Simulation summary

According to rev-vdW-DF2, orthorhombic SiCO$_{4}$ [Cmmm] (at 8 GPa) has a volume of 7 Å3/atom. According to PET-OMat-S (machine-learned potential), tetragonal Ti$_{3}$Ga [I4/mmm] has a θ$_{D}$ from elastic constants of 412.9 K. Experimentally, Ti3Ga (P63/mmc) has a Debye temperature of 430 K (polycrystal, calorimetric, specific heat). At the MACE-MPA-0 (machine-learned potential) level, monoclinic MgCd$_{2}$MnS$_{4}$ [Pm] shows a bulk elastic modulus of 54 GPa. According to hybrid DFT (HSE06), rhombohedral KRbCd$_{2}$O$_{3}$ [R$\bar{3}$m] (at 2 GPa) has a calculated minimum direct band gap of 0.378 eV. According to DFT (PBEsol), orthorhombic ordered SnZr$_{0.5}$Ti$_{0.5}$O$_{3}$ [Pmm2] (-1.5% uniaxial strain along [010]) has an electron effective mass m* of 0.32 m₀. At the DFT (PBE) level, monoclinic Zr$_{2}$TiMoSi$_{8}$ [P2] (-1% uniaxial strain along [100]) shows a N(E) within ~0.4 eV of E$_{F}$ of 0.328 states/eV per atom, a strain energy per atom of 1.016 meV per atom and a uniaxial stress σ (positive in tension) of -2.146 GPa. According to HSE06@PBE, tetragonal ordered Mg$_{0.5}$Zn$_{0.5}$O [P4mm] has a calculated bandgap energy of 3.8 eV. In experiments on Mg0.5Zn0.5O (alloy, P63mc), the band gap is 4.5 eV (film). At the WC level, monoclinic AgLi$_{7}$O$_{4}$ [P2/m] shows an electron effective mass m* of 0.67 m₀. According to DFT (PBEsol), orthorhombic K$_{2}$ZnO$_{2}$ [Immm] has an electron effective mass m* of 0.40 m₀. At the DFT-LDA level, cubic NbNiSi [F$\bar{4}$3m] (at 1.5 GPa) shows a lowest optical phonon frequency at Γ (imaginary shown as negative) of 270.0 1/cm. At the DFT (PBE) level, CsPbSnCl5 [Fmmm] shows a cell length a of 11.56 Å, a unit-cell parameter b of 11.62 Å, a c of 15.52 Å, a ρ of 4.053 g/cm^3 and an average nearest-neighbor distance ⟨d$_{NN}$⟩ of 2.847 Å. At the PET-MAD-S 1.6 (machine-learned potential) level, orthorhombic ordered In$_{0.5}$Ga$_{0.25}$Al$_{0.25}$As [Pmm2] (-1.6% biaxial strain in the (100) plane) shows a volume of 25 Å3/atom. At the DFT (PBEsol) level, monoclinic ordered GeS$_{0.5}$Se$_{1.5}$ [C2] (-2.4% biaxial strain in the (001) plane) shows a reciprocal of the direction-averaged inverse hole effective mass of 0.443 m₀, a strain energy per atom of 3.767 meV per atom and an average in-plane stress (tensile positive) of -0.929 GPa. At the DFT (PBEsol) level, orthorhombic Ag$_{5}$PS$_{4}$Cl$_{2}$ [Amm2] (+2.25% shear strain between [001] and [100]) shows a calculated minimum direct band gap of 1.580 eV. According to PET-MAD-S 1.6+D3(BJ) (machine-learned potential), cubic perovskite BaTiO$_{3}$ (+2% uniaxial strain along [001], other dimensions held) has a strain energy per atom of 4.565 meV per atom and a uniaxial stress σ (positive in tension) of 5.638 GPa. At the DFT-LDA level, SnTiN2 [R-3m] shows a volume of 12 Å3/atom.